How well do first-principles methods describe C6H14Bi2I8N2O4S2 (P21)?

### Volume
| source | value | notes |
|---|---|---|
| r2SCAN+rVV10 | 18.83 Å³/atom | calculated |
| expt. | 19.12 Å³/atom | 296 K, diffraction |